Heusler Co$_2$MnGe; r²SCAN; E$_{form}$: -0.27 eV atom⁻¹ [measured: formation enthalpy -127 kJ/mol (give or take 0.031, at 298 K, by direct synthesis calorimetry)]